Calculated properties

Within vdW-DF, AsSCl (P-1, triclinic) is found to have a hole mass (harmonic mean over directions) of 0.916 m_e.
Within DFT-LDA, Ga2Ir2Fe2TiZr (P-4m2, tetragonal) is found to have a density of states within about 0.2 eV of the Fermi level of 0.214 states/eV per atom.
Within r2SCAN meta-GGA, alpha-WO3 (P4/nmm, tetragonal) is found to have a formation energy of -2.30 eV/atom. In the lab, WO3 (P21/c) shows a formation enthalpy of -842.9 kJ/mol.
Within DFT (PBEsol), GaRhLi2 (F-43m, cubic) ((001) in-plane biaxial strain of -1.2%) is found to have a density of states within about 0.2 eV of the Fermi level of 0.328 states/eV per atom, a mean Fermi velocity of 7.734 10⁵ m/s, an energy relative to the unstrained cell of 1.330 meV/atom and a mean in-plane stress, positive in tension of -1.192 GPa.
Within HSE06 hybrid DFT, Ag2SbInTe4 (C2) (remark: doubtful) is found to have a hole mass (harmonic mean over directions) of 0.674 m_e.
PdIrLaSb2 (P4/nmm, tetragonal) was studied in WC, where its density of states within about 0.2 eV of the Fermi level equals 0.426 states/eV per atom.
Within PET-OMat-S (machine-learned potential), SnHgCu2SeTe3 (Ama2, orthorhombic) (remark: without LO-TO splitting) is found to have a highest zone-center phonon frequency of 192 cm-1.
CsHTe (P21/m, monoclinic) was studied in HSE06 hybrid DFT, where its volume equals 41.3 Å³/atom.
Within r2SCAN meta-GGA, Zn2Fe3Ho (P6/mmm, hexagonal) is found to have an elastic constant C13 of 53.69 GPa, an elastic constant C33 of 207.1 GPa, an elastic constant C44 of 51.09 GPa, a largest spin moment on one atom of 3.697 μB, a Poisson's ratio (Hill average) of 0.289 and a longitudinal speed of sound in a polycrystal of 4.547 km/s.
Within TM, BeSiSb2 (Pmm2) is found to have a volume of 24.0 Å³/atom.
Within DFT (PBEsol), Ti4PbC2Se (P-6m2) (on the lattice of Zr4PbC2Se) is found to have a theoretical band gap of 0.00 eV.
Within vdW-DF3-opt2, AlSr3 (P4/mmm, tetragonal) is found to have a theoretical band gap of 0.00 eV.